DFT results

At the HSE12 level, Al4BaS4Se4Sr (#21) (at 4 gigapascals) shows a computed band gap of 4.59 eV.
According to DD-r2SCANH, Ag2AlBS4 (#82) has a computed band gap of 3.67 eV.
According to PBEsol+DMFT, L10 FeNi (#123) (+0.5% (110) biaxial strain) has a computed band gap of 0.00 eV.
At the HSE level, SnSSe (I41md) (+1% uniaxial strain along [110]) shows a computed band gap of 1.41 eV. As measured, SnSSe (alloy, P-3m1) has a band gap of 1.59 eV (nanostructure, diffuse reflectance).
At the BEEF-vdW level, TaMoSe2Te2 (P3m1) (+1.6% biaxial strain in the (0001) plane) shows a computed band gap of 0.00 eV.
At the r²SCAN level, the W-Pt compound WPt5 (#189) (+2% strain applied along the [1-100] axis) shows a computed band gap of 0.00 eV.
According to MS-B86bl, CaMgRh2N2 (calcium magnesium rhodium nitride) (#69) has a computed band gap of 0.00 eV.
At the HISS level, the Nb-Ru-Ir-Co compound NbRuIrCo (#47) shows a computed band gap of 0.00 eV.
At the GW (G0W0@r2SCAN) level, InGa3N4 (R3m) (+0.75% shear strain between [1-100] and [11-20]) shows a computed band gap of 1.63 eV. As measured, In0.25Ga0.75N (alloy, wurtzite, P63mc) has a band gap of 2.71 eV (film, spectroscopic ellipsometry).
According to HSE, TiNbAl (P63/mmc) (+3.6% shear strain between [11-20] and [1-100]) has a computed band gap of 0.00 eV.
At the r²SCAN level, the W-V compound W3V (#63) shows a computed band gap of 0.00 eV.
According to rVV10, ZrF2 (R3m) has a computed band gap of 1.17 eV.
At the HSE level, PdTeSe (P21/c) (+1.6% uniaxial strain along [010]) shows a computed band gap of 0.00 eV.
According to HSE, the Mg-Sc-Zn compound MgSc2Zn (#99) has a computed band gap of 0.00 eV.
At the HSE level, CN4Ti2V3 (#187) (fixed Ti2Nb3CN4 cell) shows a computed band gap of 0.00 eV.
At the DD-PBE0 level, CdZn2S3 (cadmium zinc sulfide) (#186) shows a computed band gap of 2.84 eV.